Calculations on Ag2ZnGeS3Se in Cm with DFT-PBEsol (remark: without LO-TO splitting) yield a highest optical phonon frequency at Γ of 360 cm^-1.

With DFT-PBEsol, we obtain for Rh2CdGa3 in #69 (remark: without LO-TO splitting) a highest optical phonon frequency at Γ of 295 cm^-1.

Calculations on hafnium ditelluride in #186 (+2% biaxial strain parallel to (0001)) with rVV10 (remark: without LO-TO splitting) yield a highest optical phonon frequency at Γ of 168 cm^-1.

Calculations on Mn3Rh in Pm-3m with MACE-MPA-0 (machine-learned potential) (remark: without LO-TO splitting) yield a highest optical phonon frequency at Γ of 179 cm^-1.

With DFT (LDA), we obtain for PbCd2SeTe2 in #8 (remark: doubtful: it relaxed to a cell whose proportions differ from the given one's by over 8%; without LO-TO splitting) a highest optical phonon frequency at Γ of 192 cm^-1.

With PET-OMat-S (machine-learned potential), we obtain for Hf4N in Pm-3m (remark: without LO-TO splitting) a highest optical phonon frequency at Γ of 479 cm^-1.

With rev-vdW-DF2, we obtain for akimotoite (MgSiO3) in R-3 (remark: without LO-TO splitting) a highest optical phonon frequency at Γ of 772 cm^-1. As measured, it has a highest zone-centre phonon of 802 cm⁻¹ (powder, 293 K, Raman spectroscopy).

With DFT-PBEsol, we obtain for Cs2PtF4Cl2 in I4/mmm (remark: without LO-TO splitting) a highest optical phonon frequency at Γ of 554 cm^-1.